## H2V2O5 (C2/m)
DFT (LDA) results
calculated bandgap energy: 0.0 eV
lab value: H2V2O5 (C2/m): optical gap = 1.2 eV (nanostructure, absorption onset from reflectance)

## TiVZn4 (P4/mmm), (101) surface plane, 10.6 Å film
hybrid DFT (HSE06) results
calculated bandgap energy: 0.0 eV